Simulation summary

We ran WC on rock-salt InN and found that its average volume per atom is 12.6 A^3/atom. Experimentally, InN (P63mc) has a volume of 15.39 Å³/atom (diffraction).

We ran PBE on FeCoB$_2$ (I-4m2) (-1.5% isotropic strain within the (001) plane) and found that its average volume per atom is 7.8 A^3/atom.